First-principles data

HISS run on PtSn4S9Se (Cm), 2D slab, 1-layer finished: calculated minimum direct band gap = 2.769 eV
HISS run on SrGeOSe2 (P212121), (100) surface, 7.0 Å film finished: calculated minimum direct band gap = 3.764 eV; vs experimental value: bulk SrGeOSe2 (orthorhombic, P212121): band gap = 3.16 eV
HSE06 run on CdSbP (C2), (100) surface, 6.6 Å film finished: calculated minimum direct band gap = 0.416 eV
r²SCAN+SOC run on BaCuBiTe3 (P21/m) (remark: doubtful: the gap is so narrow that the bands may be crossed or inverted) finished: calculated minimum direct band gap = 0.125 eV
mBEEF run on zirconium tungstate (P-3m1), 2D slab, N = 2 layers finished: calculated minimum direct band gap = 3.853 eV; vs experimental value: bulk ZrW2O8 (P213): optical gap = 4.0 eV (at an unstated temperature)
r²SCAN+SOC run on Ag3RbSe2 (C2/m) finished: calculated minimum direct band gap = 0.385 eV
HISS run on SnSi8C (Cm), (010) surface, thickness t = 7.4 Å (remark: doubtful: the k-points may have missed a band edge, or a crossing of bands) finished: calculated minimum direct band gap = 0.487 eV
r²SCAN+D3(BJ)-ATM run on tetragonal sodium thioantimonate, (001) surface, thickness t = 10.8 Å finished: calculated minimum direct band gap = 2.597 eV
HSE03 run on MgCs2I4 (I4/mmm), (100) surface, thickness t = 14.5 Å finished: calculated minimum direct band gap = 3.458 eV
WC run on germanium dioxide (Pna21), (100) surface, thickness t = 5.2 Å finished: calculated minimum direct band gap = 3.671 eV; vs experimental value: bulk GeO2 (rutile, P42/mnm): band gap = 4.6 eV (single crystal, spectroscopic ellipsometry)
HSE06 run on Sr4SbTe2Cl (I4/mmm), (100) surface, thickness t = 16.3 Å finished: calculated minimum direct band gap = 1.752 eV
HSEsol run on Mg2SrF6 (P-31m) finished: calculated minimum direct band gap = 9.296 eV
PBEsol run on GaCd2AgO4 (I-42m), (100) surface, thickness t = 12.8 Å finished: calculated minimum direct band gap = 0.237 eV
PBEsol run on ordered Cs0.6Rb0.4I, (100) thin film, approximately 8 Å thick, {211} in cubic notation, with thallium replacing the outermost cesium finished: calculated minimum direct band gap = 2.108 eV
r²SCAN+rVV10 run on lead(II) oxide (P63mc), 2D slab, 1-layer finished: calculated minimum direct band gap = 2.805 eV; vs experimental value: bulk PbO (P4/nmm): smallest direct gap = 2.84 eV (300 K, optical absorption)
GW (G₀W₀@PBEsol) run on BiMgS2Br, (100) thin film, ~13 Å thick, indexed on the ordered crystal's axes finished: calculated minimum direct band gap = 2.531 eV
PBEsol run on Fr5HF4 (I4/m), (001) surface, 12.3 Å film finished: calculated minimum direct band gap = 2.527 eV
vdW-DF2 run on ordered Mg0.2Cd0.2Zn0.6Te (R3m), (11-20) surface, thickness t = 4.4 Å finished: calculated minimum direct band gap = 2.053 eV
HSEsol run on Cu2ZnBr4 (I-42m), (101) surface, 5.0 Å film finished: calculated minimum direct band gap = 3.562 eV
HISS run on Ca2CdO3 (Immm), (001) surface, 15.0 Å film finished: calculated minimum direct band gap = 3.197 eV
HSE06 run on In4NP2As (Cm), (010) surface, thickness t = 4.0 Å finished: calculated minimum direct band gap = 2.504 eV
HISS run on ordered Rb0.8K0.2H (R-3m), (11-20) surface, thickness t = 8.3 Å finished: calculated minimum direct band gap = 3.555 eV
HSE06+D3(BJ) run on ordered AuBr0.5I0.5 (P42cm), 2D slab, N = 2 layers finished: calculated minimum direct band gap = 2.375 eV
HSE06 run on In3GaP4 (I-42m), (100) surface, 5.8 Å film finished: calculated minimum direct band gap = 1.577 eV; vs experimental value: In0.75Ga0.25P (P63mc): band gap = 1.6 eV (nanostructure, 10 K, photoluminescence assigned to band-to-band emission)
HSE12s run on SnCsSb (P63mc), (11-20) surface, thickness t = 9.0 Å finished: calculated minimum direct band gap = 0.871 eV
PBEsol run on ordered Ga0.2Al0.8Sb (I-4m2), (100) surface, thickness t = 6.5 Å (remark: doubtful: the gap is so narrow that the bands may be crossed or inverted) finished: calculated minimum direct band gap = 0.448 eV; vs experimental value: Ga0.2Al0.8Sb (alloy, F-43m): band gap = 1.49 eV (300 K, cast ingot, p-type 8.6e17 to 2.8e18 cm-3, optical)
HSE06 run on SnGe4S2Se3 (R3m), (11-20) surface, 7.8 Å film (remark: doubtful: the cells may differ in a second way, such as a distortion that only some of them made, so their differences needn't come from the stated change) finished: calculated minimum direct band gap = 1.379 eV
HSE06 run on Ag3AsS4 (I-42m), (100) surface, 8.4 Å film finished: calculated minimum direct band gap = 2.067 eV
r2SCAN run on InNaSi2O6 clinopyroxene, (001) surface, thickness t = 5.1 Å finished: calculated minimum direct band gap = 1.849 eV
HSE06 run on CaSbO4 (P-1), (110) surface, thickness t = 11.4 Å finished: calculated minimum direct band gap = 4.300 eV
PBEsol run on ordered Cd0.6Hg0.4S0.2Te0.8 (R3m), (11-20) surface, thickness t = 6.8 Å finished: calculated minimum direct band gap = 1.207 eV
BLYP run on CsO4Br (I41/amd) finished: calculated minimum direct band gap = 3.716 eV